AgAuPdSn (R-3m) by MACE-MPA-0 (machine-learned potential) → formation energy -0.19 eV/atom
BSi2Ta6 (P-62m) by SevenNet-l3i5 (machine-learned potential) → formation energy -0.58 eV/atom
ice VIII (H2O) (I4_1/amd) by PBE+D4 (remark: doubtful: it includes the strain energy of another functional's geometry) → formation energy -1.04 eV/atom [experimental value: H2O (ice I (hexagonal), P63/mmc): formation enthalpy -292.72 kJ/mol (273 K)]
Pt2S3Se3Ti (P3m1) by MACE-MPA-0 (machine-learned potential) (remark: doubtful: it includes the strain energy of another functional's geometry) → formation energy -0.57 eV/atom
AlO4Sb (P3_221) by PW91 (remark: doubtful: it includes the strain energy of another functional's geometry) → formation energy -1.92 eV/atom
Cs2Pb2Br3I3 (Cmmm) by SevenNet-0 (machine-learned potential) → formation energy -1.28 eV/atom
In4GaNSb4 (Cm) by DFT-r2SCAN → formation energy -0.09 eV/atom
ordered Hf0.5Ti0.5Ge (Pmma) by PET-OMat-S (machine-learned potential) → formation energy -0.46 eV/atom
SrIn2Al2 (Imm2) by PBE+D3 → formation energy -0.25 eV/atom
In3Au5O4 (C2/m) by DFT (LDA) (remark: doubtful: it includes the strain energy of another functional's geometry) → formation energy -0.24 eV/atom
Ag4NaSb2 (R-3m) by PET-MAD-S 1.6 (machine-learned potential) → formation energy -0.10 eV/atom
hexagonal Si2W by DFT (LDA) → formation energy -0.36 eV/atom [experimental value: Si2W (I4/mmm): formation enthalpy -91.8 kJ/mol]
CuGeO2 (P4/nmm) by DFT (LDA) (remark: doubtful: it includes the strain energy of another functional's geometry) → formation energy -0.95 eV/atom
CaO6PbSn2 (P4/mmm) by PW91 (remark: doubtful: it includes the strain energy of another functional's geometry) → formation energy -1.78 eV/atom
CGePb2 (R3m) by DFT-PBE → formation energy 0.97 eV/atom
AlScTa2O8 (P2) by SevenNet-l3i5+D3(BJ) (machine-learned potential) → formation energy -3.08 eV/atom
CoPtFe (P3m1) by PET-OMat-S (machine-learned potential) → formation energy -0.02 eV/atom
CoPt3Ni2Si3 (I-4m2) by TPSS (remark: doubtful: it includes the strain energy of another functional's geometry) → formation energy -0.10 eV/atom
beta-Si3N4 (P63/m), started as P63/m by PBE+D3(BJ) (remark: doubtful: it includes the strain energy of another functional's geometry) → formation energy -1.32 eV/atom [experimental value: formation enthalpy -828 kJ/mol (powder, 298.15 K, fluorine combustion calorimetry)]
MgSn2ZnO4 (I4mm) by PBE+D3 → formation energy -1.38 eV/atom
BiO3Sc (R3c) by DFT-r2SCAN → formation energy -2.58 eV/atom
Hf2O8SnTi (I-42m) by MACE-MPA-0+D3(BJ) (machine-learned potential) → formation energy -3.10 eV/atom
Sr2ZrSnO6 (I4/m) by SevenNet-0 (machine-learned potential) → formation energy -2.78 eV/atom
GePd6Si2 (P-62m) by DFT-r2SCAN → formation energy -0.61 eV/atom
O6ReW (P4/mmm) by DFT-PBE (remark: doubtful) → formation energy -1.86 eV/atom
MoN2Ti3 (C222) by DFT-r2SCAN (remark: doubtful: it includes the strain energy of another functional's geometry) → formation energy -1.18 eV/atom
STe3TiW (P3m1) by rev-vdW-DF2 → formation energy -0.47 eV/atom
Mg2Hg3STe4 (Cm) by DFT-PBE → formation energy -0.47 eV/atom
RbKLa2S4 (C2/m) by DFT-PBE → formation energy -1.92 eV/atom
BaO9Sr2Ti3 (P-3m1) by DFT-PBEsol → formation energy -3.27 eV/atom
Zn2BiBr (R-3m) by DFT-PBE → formation energy -0.09 eV/atom
CNTaV (R3m) by revTPSS (remark: doubtful: it includes the strain energy of another functional's geometry) → formation energy -0.84 eV/atom